With r2SCAN meta-GGA, we obtain for a TiGaSbO6(100) slab (P-421m) a surface energy of 1.26 J/m2.
Calculations on FeMnGe2 (Pmm2) with r2SCAN meta-GGA yield a volume of 14.8 Å³/atom.
Calculations on Hf2GeN4 (P21/m) with r2SCAN meta-GGA yield an energy of formation of -1.31 eV/atom.
Calculations on GaIr3Fe4 (R-3m) with r2SCAN meta-GGA yield a largest atomic moment of 3.25 μB, a magnetisation of 1.55 T, a size of the spin polarisation at Fermi level of 56 % and a lead of parallel spins over the best other order of 71.5 meV per magnetic atom.
Calculations on cubic NiO with r2SCAN meta-GGA yield an energy of formation of -1.17 eV/atom. Measurements on NiO (Fm-3m) find a formation enthalpy of -239.7 kJ/mol (298 K, Kubaschewski thermochemical tables).
With r2SCAN meta-GGA, we obtain for Ga2SiN3 (Cm) an energy of formation of -0.68 eV/atom.
With r2SCAN+U, we obtain for MoMn2O6 (Pbcn) a volume of 10.6 Å³/atom.
With r2SCAN meta-GGA, we obtain for ScMn2SrAsO3 (I4mm) a shear modulus of 57 GPa and a Young's modulus of 142 GPa.
With r2SCAN+U, we obtain for VRuTi8Na2O22 (P1) a net moment of 0.00 μB/atom.
Calculations on RhMnCuO4 (Imma) with HSE06+D3 yield a volume of 10.3 Å³/atom.
Calculations on AlHTe (P21/c) with r2SCAN+rVV10 yield a density of 4.18 g/cm³, an energy above competing phases of 5 meV/atom and a cohesive energy of 3.18 eV/atom.
With r2SCAN+U, we obtain for Au2Mn2O5 (P2/c) a volume of 12.5 Å³/atom.
With r2SCAN meta-GGA, we obtain for a Mn3NbHfGe(10-11) slab (P63mc) a surface energy of 2.15 J/m2.
With r2SCAN meta-GGA, we obtain for PtGe3 (R-3m) a net moment of 0.00 μB/atom.
With r2SCAN+rVV10, we obtain for BiIn3Te (P21/m) a net moment of 0.00 μB/atom.
With r2SCAN meta-GGA, we obtain for an Ir3ZrRhBi3O14(110) slab (C2) a surface energy of 1.12 J/m2.